Within r²SCAN+D3(BJ), silicon monotelluride [No. 36] ((010) plane strained biaxially by -3%) is found to have a minimum optical phonon frequency ω$_{min}$ at the Γ point (imaginary modes negative) of 56.76 cm^-1.

Li$_2$ZnSnTe$_4$ [No. 121] was studied in HSE06 hybrid DFT (remark: doubtful), where its CBM effective mass equals 0.24 m_0.

LiCu$_3$TiTe$_4$ [No. 215] ((111) plane strained biaxially by +1.5%) was studied in HLE16, where its calculated minimum direct band gap equals 1.358 eV.

Within DFT-LDA, ordered Al$_{0.4}$Ga$_{0.6}$P$_{0.8}$Sb$_{0.2}$ [No. 160] is found to have a volume of 21.3 Å³/atom.

ordered Sn$_{0.125}$Si$_{0.875}$ [No. 156] (uniaxial [1$\bar{1}$00] strain of -2.4%, laterally clamped) was studied in GFN1-xTB (tight binding), where its DOS near E$_F$ (about ±0.2 eV) equals 0.122 states/eV per atom, its energy relative to the unstrained structure equals 5.592 meV atom⁻¹ and its uniaxial stress (+ tensile, − compressive) equals -3.141 GPa.

Within PET-OMAD-S (machine-learned potential), RbNaAg2Se2 [P-3m1] (remark: without LO-TO splitting) is found to have a highest optical phonon frequency at Γ of 172 cm^-1.

Within HSE06 hybrid DFT, SrCaCdAsSb [No. 36] ([100] axis strained uniaxially by +1%) is found to have a volume of 29.8 Å³/atom.

Within GGA-PBEsol, CdHfN2 [R-3m] (+0.8% biaxial strain in the (0001) plane) is found to have a minimum optical phonon frequency ω$_{min}$ at the Γ point (imaginary modes negative) of 62.22 cm^-1, a mean electronic dielectric constant ε$_∞$ of 9.670, a n$_{avg}$ (long-wavelength limit, mean over directions) of 3.110 and a birefringence (n$_e$ − n$_o$) of -0.255.

Within GW (G0W0@PBEsol), monoclinic InAlBAs3 [No. 8] is found to have a calculated minimum direct band gap of 1.097 eV.

Within GFN1-xTB (tight binding), B$_3$AlP$_3$As [No. 38] is found to have a volume of 14.6 Å³/atom.

Within r2SCAN meta-GGA, CoPt$_3$ [No. 166] is found to have a minimum optical phonon frequency ω$_{min}$ at the Γ point (imaginary modes negative) of 49.65 cm^-1.

Within r2SCAN meta-GGA, Y3Ir2Au [P4/mmm] is found to have a ρ$_{ph}$(300 K) in the ab plane of 13.10 μΩ-cm, a c-axis resistivity due to electron-phonon scattering at room temperature of 13.17 μΩ-cm and an electron MFP at room temperature of 11.54 nm.

Within SG4, Zn2ScIn3O8 [R-3m] (remark: without LO-TO splitting) is found to have a highest optical phonon frequency at Γ of 587 cm^-1.

AlB$_3$PNAs$_2$ [No. 8] was studied in r2SCAN meta-GGA, where its average distance between P and its 4 nearest neighbours equals 2.077 angstrom and its average distance between N and its 4 nearest neighbours equals 1.799 angstrom.

Within PBEsol+U, ordered CoPSe$_{0.75}$S$_{0.25}$ [No. 146] is found to have an isotropic aggregate V$_P$ of 7.086 km s⁻¹, a polycrystalline transverse sound velocity of 4.398 km s⁻¹ and a θ$_D$ from elastic constants of 601.7 K.

ordered Mg$_{0.2}$Hg$_{0.8}$Se [No. 160] was studied in GGA-PBEsol, where its volume equals 28.3 Å³/atom.

Within r2SCAN meta-GGA, ordered K$_{0.5}$Rb$_{0.5}$AlTe$_2$ [No. 10] is found to have an average Te-site bond length (2 nearest neighbors) of 2.626 angstrom.

Within r2SCAN meta-GGA, Y$_2$CN$_2$O$_2$ [No. 194] ([0001] axis strained uniaxially by +1.5%) (remark: without LO-TO splitting) is found to have a highest optical phonon frequency at Γ of 2219 cm^-1.

K2TaNbO6 [Imm2] (-2% biaxial strain in the (010) plane) was studied in N12 (remark: doubtful: the cell's symmetry or starting geometry may have kept it from a lower structure), where its mean electronic dielectric constant ε$_∞$ equals 5.768.

RhIrCu$_6$ [No. 123] was studied in GGA-PBEsol, where its K$_0$ equals 206 GPa.

Within EAM (force field), Ag$_3$Al$_5$ [No. 25] (remark: without LO-TO splitting) is found to have a highest optical phonon frequency at Γ of 272 cm^-1.

Within MS-B86bl, WNi$_3$MgZn [No. 139] is found to have a volume of 12.7 Å³/atom.

Within PET-MAD-S 1.6+D3(BJ) (machine-learned potential), ZrSn$_3$S$_7$Se [No. 156] (shear strain of +3.38% between the [11$\bar{2}$0] and [1$\bar{1}$00] directions) is found to have a minimum optical phonon frequency ω$_{min}$ at the Γ point (imaginary modes negative) of 19.16 cm^-1.

Measurements on unstrained PtSi (Pnma) find a volume of 14.79 Å³/atom (diffraction). Within DFT-LDA, MnP-type platinum monosilicide ((100) plane strained biaxially by -1.5%) is found to have a volume of 14.5 Å³/atom.

Sr$_3$STe$_2$ [No. 164] was studied in WC, where its calculated electronic band gap equals 1.62 eV.

ordered W$_{0.5}$Mo$_{0.5}$O$_3$ [No. 160] ([0001] axis strained uniaxially by +1%) was studied in r2SCAN meta-GGA (remark: without LO-TO splitting), where its highest optical phonon frequency at Γ equals 1058 cm^-1.

ordered Hf$_{0.25}$Zr$_{0.5}$Ti$_{0.25}$N [No. 25] was studied in GGA-PBEsol, where its K$_0$ equals 270 GPa.

D03 triiron silicide was studied in GGA-PBEsol (remark: without LO-TO splitting), where its highest optical phonon frequency at Γ equals 349 cm^-1.

Within HSE12, RhRu [No. 221] is found to have a magnetization M of 2.13 μB per atom.

BaIr$_2$As$_2$ [No. 139] was studied in vdW-DF3-opt2, where its formation energy per atom equals -0.61 eV per atom.

Within PET-OMAD-S+D3(BJ) (machine-learned potential), Zr$_3$SeS$_5$ [No. 146] ((0001) in-plane biaxial strain of +1%, no out-of-plane cell relaxation) is found to have an energy relative to the unstrained structure of 2.092 meV atom⁻¹ and an average of the two in-plane principal stresses (tension taken as positive) of 1.581 GPa.

Within WC, TaPd [P4/mmm] is found to have a C13 of 170.9 GPa, a C33 of 377.9 GPa, a C44 of 126.6 GPa, a Poisson's ratio (Hill) of 0.345, an isotropic aggregate V$_P$ of 4.773 km s⁻¹ and a polycrystalline transverse sound velocity of 2.319 km s⁻¹.